[r2SCAN+rVV10] half-Heusler ZrIrSb: formation energy = -1.09 eV/atom
[r2SCAN meta-GGA] BeAl4S7 [C2/m, No. 12]: formation energy = -1.15 eV/atom
[r2SCAN meta-GGA] Hg2MnTe3 [Imm2, No. 44]: formation energy = -0.33 eV/atom
[r2SCAN meta-GGA] Nd7Ru8O24 [Pm, No. 6]: formation energy = -2.23 eV/atom
[r2SCAN+U] Co3Mn5O16 [Cm]: formation energy = -1.43 eV/atom
[HSE06 hybrid DFT] copper vanadium telluride [P-43m, No. 215]: formation energy = -0.35 eV/atom
[r2SCAN meta-GGA] CaSe2 [Pa-3, No. 205]: formation energy = -1.46 eV/atom
[r2SCAN meta-GGA] KAuAl2Te3Se [I4_1/acd, No. 142]: formation energy = -0.69 eV/atom
[r2SCAN+rVV10] Hg2W3MoSe6S2 [P-3m1]: formation energy = -0.60 eV/atom
[r2SCAN meta-GGA] MgWMoN4 [R3m]: formation energy = -0.78 eV/atom
[r2SCAN meta-GGA] double perovskite lanthanum magnesium titanate: formation energy = -3.57 eV/atom
[HSE06+D3] RbNaSnSbBr [R3m]: formation energy = -0.92 eV/atom
[r2SCAN meta-GGA] LaAgZnTeO6 [P2_1, No. 4]: formation energy = -1.79 eV/atom
[r2SCAN meta-GGA] Sr2AuSi3 [Pmma]: formation energy = -0.68 eV/atom
[r2SCAN meta-GGA] NbMoGeSi3 [P4mm]: formation energy = -0.37 eV/atom
[r2SCAN+rVV10] Sr3YO4 [C2/m, No. 12]: formation energy = -3.05 eV/atom
[r2SCAN meta-GGA] LiNbRhTl [F-43m, No. 216]: formation energy = -0.22 eV/atom
[r2SCAN+D4] TiSe5 [Fmm2, No. 42]: formation energy = -0.58 eV/atom
[r2SCAN+U] K4Cu6O5 [P-62c, No. 190]: formation energy = -1.03 eV/atom
[HSE06 hybrid DFT] Ra(N3)F [P4/nmm, No. 129]: formation energy = -1.20 eV/atom
[r2SCAN+U] NiAs2O6 [P-31m]: formation energy = -1.42 eV/atom
[r2SCAN meta-GGA] Na4NiPtO4 [Pmmm, No. 47]: formation energy = -1.31 eV/atom
[r2SCAN meta-GGA] silver niobate [R3c, No. 161]: formation energy = -2.09 eV/atom
[r2SCAN+U+rVV10] AlWO4 [C2/m, No. 12]: formation energy = -2.69 eV/atom
[r2SCAN meta-GGA] CsZn2As2 [I4/mmm]: formation energy = -0.44 eV/atom
[r2SCAN meta-GGA] CoGaAs [F-43m, No. 216]: formation energy = -0.12 eV/atom
[r2SCAN meta-GGA] Co3Ge3Si4 [Im-3m, No. 229]: formation energy = -0.13 eV/atom
[r2SCAN meta-GGA] FePd3 [Pmmn, No. 59]: formation energy = -0.15 eV/atom; vs expt.: FePd3 (Pm-3m): formation enthalpy -63.99 kJ/mol (high-temperature direct synthesis calorimetry)
[r2SCAN+rVV10] TlBi3 [Pm-3m, No. 221]: formation energy = 0.12 eV/atom
[r2SCAN+U] W5SbO18(NO2) [Cm, No. 8]: formation energy = -1.84 eV/atom
[HSE06 hybrid DFT] vaterite-type YBO3 [C2/c]: formation energy = -3.27 eV/atom
[r2SCAN+rVV10] CaSnTe2 [P4/mmm, No. 123]: formation energy = -1.09 eV/atom